K2NiF4-type Ca2SiO4 (I4/mmm), +2% biaxial strain in the (100) plane | hybrid DFT (HSE06) | calculated band-gap energy: 6.07 eV
K3Ta2BiO9 (P-3m1), +2.25% biaxial strain in the (0001) plane, other dimensions held | HISS | calculated band-gap energy: 3.63 eV
Cu<sub>4</sub>PdSr (F-43m) | hybrid DFT (HSE06) | calculated band-gap energy: 0.00 eV
HfSe3 (P21/m), +0.75% uniaxial strain along [010] | HSE06+D3(BJ) | calculated band-gap energy: 0.67 eV [lab value: unstrained HfSe3 (ZrSe3 type, P21/m): optical gap = 1.02 eV (diffuse reflectance spectroscopy)]
InGa3PAs3 (R3m) | DFT-PBEsol | calculated band-gap energy: 0.00 eV
W2AlC (P63/mmc) | r²SCAN+D3(BJ) | calculated band-gap energy: 0.00 eV
YRh2Zn3 (P6/mmm) | WC | calculated band-gap energy: 0.00 eV
PdPt<sub>2</sub>Si (Fmmm) | PBEsol+DMFT | calculated band-gap energy: 0.00 eV
zinc-blende BeO, -3% biaxial strain in the (001) plane | DD-r²SCANH | calculated band-gap energy: 10.46 eV [lab value: unstrained BeO (wurtzite, P63mc): band gap = 10.6 eV]
La4O4TeS (Cmmm), +0.8% biaxial strain in the (100) plane | hybrid DFT (HSE06) | calculated band-gap energy: 3.24 eV
Nb3WSn2 (Amm2) | DFT (r2SCAN) | calculated band-gap energy: 0.00 eV
MoSTe (R3m), -1% biaxial strain in the (0001) plane | B1WC | calculated band-gap energy: 1.18 eV
Ba3As2O8 (R-3m), on the lattice of Ba3Ta2O8 | DD-RSH-CAM | calculated band-gap energy: 7.85 eV
NbW (Fd-3m), -2% uniaxial strain along [001] | DFT-PBEsol | calculated band-gap energy: 0.00 eV
BaSi2 (P4332), +1% uniaxial strain along [001] | TASK | calculated band-gap energy: 0.42 eV [lab value: unstrained BaSi2 (phase not stated): band gap = 1.3 eV (indirect, approximate)]
Ca2ZnCd3Ga2Al2 (C2), +2.25% shear strain between [001] and [010] | hybrid DFT (HSE06) | calculated band-gap energy: 0.00 eV
MoWIrCu (F222) | r²SCAN+SOC | calculated band-gap energy: 0.00 eV
CdSTe<sub>4</sub>Zn<sub>4</sub> (I-4) | PBE0-1/3 | calculated band-gap energy: 3.26 eV
monoclinic AlNbO4 (C2/m) | EV93 | calculated band-gap energy: 3.72 eV
Mo<sub>2</sub>Ru (I4/mmm) | hybrid DFT (HSE06) | calculated band-gap energy: 0.00 eV
Rh3Sn (Pm-3m) | PBEsol+DMFT | calculated band-gap energy: 0.00 eV
HfO<sub>5</sub>Y<sub>2</sub> (Cmcm), on the lattice of La2HfO5 | hybrid DFT (HSE06) | calculated band-gap energy: 5.30 eV
GaMg<sub>2</sub>Zr (I4/mmm) | hybrid DFT (HSE06) | calculated band-gap energy: 0.00 eV
Al<sub>2</sub>BaGeIn (Imm2) | HSEsol | calculated band-gap energy: 0.00 eV
Ge<sub>2</sub>SiSn (Pmm2), -2.4% uniaxial strain along [100] | DFT-PBEsol | calculated band-gap energy: 0.00 eV
Al2Tl2SSe3 (P3m1), -3% biaxial strain in the (0001) plane, other dimensions held | HISS | calculated band-gap energy: 0.25 eV
BaMgBO3F (P-6) | hybrid DFT (HSE06) | calculated band-gap energy: 6.00 eV
BO<sub>3</sub>SbSr<sub>3</sub> (P6<sub>3</sub>/mmc) | TASK | calculated band-gap energy: 3.58 eV
Cs<sub>3</sub>O<sub>4</sub>V (Imm2) | HISS | calculated band-gap energy: 5.77 eV
MnAlGe (Pnma) | hybrid DFT (HSE06) | calculated band-gap energy: 1.69 eV [lab value: MnAlGe (P4/nmm): band gap = 0 eV (metallic, no gap)]
Mg<sub>2</sub>PdPt (P4/mmm) | DFT (LDA) | calculated band-gap energy: 0.00 eV
MoReS<sub>6</sub>Ti (Cm) | HISS | calculated band-gap energy: 0.00 eV